First-principles data

Formula & Space group & Functional & Volume [Å³ per atom] & measured \\
\hline
monoclinic YNbO₄ & P2/c, No. 13 & AM05 & 12.1 & YNbO4 (C2/c): volume = 12.22 Å³/atom (diffraction) \\
tetragonal MgYAgAu & I4/mmm, No. 139 & OFR2 & 20.1 & - \\